DFT results

formula	symmetry	case	theory	remark	result	measured
ScV$_2$Ga$_4$	I4/mmm	neutral v$_\text{Ga}$ center, 28-atom cell	r²SCAN+D3(BJ)-ATM	-	DOS within ~0.4 eV of E$_F$ 0.610 states/eV per atom	-
Pt$_4$Pd$_3$Al	C2/m	-	r2SCAN	-	DOS within ~0.4 eV of E$_F$ 0.910 states/eV per atom	-
Ba3Au	Cmcm	neutral H interstitial, 24-atom cell	r²SCAN+SOC	-	DOS within ~0.4 eV of E$_F$ 1.071 states/eV per atom	-
YCu$_4$Ga$_8$	C2/m	Au$_\text{Cu}$ center, 1 in 8	r2SCAN	-	DOS within ~0.4 eV of E$_F$ 0.277 states/eV per atom	-
PtNi$_5$Al$_6$	Pmmm	neutral Pt$_\text{Al}$ center (next to 6 Al and 8 Ni), 24-atom cell	PBEsol	-	DOS within ~0.4 eV of E$_F$ 0.480 states/eV per atom	-
Sc$_5$SiSeS$_3$	Cm	-	AM05	-	DOS within ~0.4 eV of E$_F$ 0.442 states/eV per atom	-
ZrTiPdIn	P4mm	neutral Ti-on-In antisite, 32-atom cell	HSE06	-	DOS within ~0.4 eV of E$_F$ 0.806 states/eV per atom	-
SrPt$_3$Al$_2$	P6/mmm	Si$_\text{Al}$ center, 8.33% Si	PBEsol	-	DOS within ~0.4 eV of E$_F$ 0.298 states/eV per atom	-
B1 ScS	-	Sn$_\text{Sc}$ center, 1 in 16	M06-SX	-	DOS within ~0.4 eV of E$_F$ 0.347 states/eV per atom	-
Mg$_7$Au	Fm$\bar{3}$m	Ca$_\text{Mg}$ center (next to 12 Mg), 1 in 56	r²SCAN+rVV10	doubtful	DOS within ~0.4 eV of E$_F$ 0.447 states/eV per atom	-
Yb3Pd4	R-3	Ca substituting for Yb, 1 in 12	r²SCAN+rVV10	-	DOS within ~0.4 eV of E$_F$ 6.395 states/eV per atom	-
A15 V$_3$Ir	-	As$_\text{Ir}$ center, 1 in 8	r2SCAN	-	DOS within ~0.4 eV of E$_F$ 0.762 states/eV per atom	-
Nb$_4$CoAs	P4/mcc	neutral V$_\text{Co}$ center, 24-atom cell	r²SCAN+rVV10	-	DOS within ~0.4 eV of E$_F$ 0.800 states/eV per atom	-
MgHfAgZn	F$\bar{4}$3m	-	optB86b-vdW	doubtful	DOS within ~0.4 eV of E$_F$ 0.386 states/eV per atom	-
SrCoRuGe2	I-4m2	-	PBEsol	-	DOS within ~0.4 eV of E$_F$ 0.545 states/eV per atom	-
Ta$_7$Mo	C2/m	Hf$_\text{Ta}$ center (next to 8 Ta), 1 in 28	LDA	-	DOS within ~0.4 eV of E$_F$ 1.196 states/eV per atom	-
FeCoNiAl	F$\bar{4}$3m	-	r2SCAN	-	DOS within ~0.4 eV of E$_F$ 0.611 states/eV per atom; spin polarisation near the Fermi level -55.53 %; largest single-site spin moment (m$_{max}$) 3.180 μB	-
CaY$_2$ZrP$_4$	P2/m	-	PBEsol	-	DOS within ~0.4 eV of E$_F$ 0.177 states/eV per atom	-
Sc$_8$C$_3$NS$_3$	R$\bar{3}$m	In$_\text{Sc}$ center (6-fold site), 1 in 16	r2SCAN	-	DOS within ~0.4 eV of E$_F$ 0.300 states/eV per atom	-
Cd$_4$FeOTe$_2$Se$_2$	C2	-	TPSS	doubtful: the run may have ended in a false, metastable or unconverged electronic or spin state	DOS within ~0.4 eV of E$_F$ 0.222 states/eV per atom; spin polarisation near the Fermi level -85.90 %	-
CaV$_2$O$_4$	Cmcm	-	r2SCAN	-	DOS within ~0.4 eV of E$_F$ 0.400 states/eV per atom; spin polarisation near the Fermi level 99.30 %; largest single-site spin moment (m$_{max}$) 1.608 μB	CaV2O4 (low-temperature monoclinic distorted CaFe2O4 type, P21/c): ordered moment = 1.3 μB (single crystal, for V, 4.2 K, zero-field 51V NMR)
Ca2Zn3GaGe4	P-4m2	neutral Zn-on-Ge antisite (site 3 of 3), 30-atom cell	r²SCAN+D3(BJ)-ATM	-	DOS within ~0.4 eV of E$_F$ 0.248 states/eV per atom	-
A15 Ta$_3$Sn	-	-	TM	-	DOS within ~0.4 eV of E$_F$ 0.980 states/eV per atom	-
Mg8LaAg4	I4/mmm	neutral La vacancy, 52-atom cell	PBEsol	-	DOS within ~0.4 eV of E$_F$ 0.503 states/eV per atom	-